First-principles data

B11 TiAg / DFT (LDA) / lattice constant a 2.838 Å / lattice constant c 7.951 Å [measured: a = 2.903 Å]
LiGaSe₂ (Pna2₁), based on the r2SCAN crystal structure / r²SCANh / calculated least direct gap 3.29 eV [measured: band gap 3.34 eV (single crystal, 298 K)]
Ni₃₁Si₁₂ (P321) / DFT (r2SCAN) / spin moment of Ni 0.00 μB
Zr₂SnC MAX phase / HSEsol / isotropic shear modulus 93.9 GPa / isotropic Young's modulus 232 GPa / isotropic Poisson's ratio 0.235 / elastic constant C11 260 GPa / elastic constant C12 71.1 GPa / elastic constant C13 99.6 GPa [measured: Young's modulus 178 GPa]
B2 TiOs (Pm-3m) / PET-OMat (a learned potential that was trained on PBE), at its own relaxed structure and not DFT's / volume 15 Å³/atom [measured: volume 14.47 Å³/atom (diffraction)]
C40 VSi2 (P6422) / PBE0 / spin moment of V 0.25 μB
orthorhombic CoP / rVV10 / spin moment of Co 0.00 μB
KY(TeO₃)₂ (Pnma) / r²SCAN+D3 / calculated band gap 3.3 eV
alpha-Ta / MS2 / volume 18 Å³/atom [measured: volume 18.06 Å³/atom (diffraction)]
SrMg3SiN4 (I41/a) / revPBE / volume 13 Å³/atom [measured: volume 12.40 Å³/atom (293 K, diffraction)]
ScSI (Pmmn) / r²SCAN+rVV10 / formation energy -1.9 eV/atom
cubic Laves phase ScNi₂ / DFT (r2SCAN) / spin moment of Sc 0.00 μB / spin moment of Ni 0.00 μB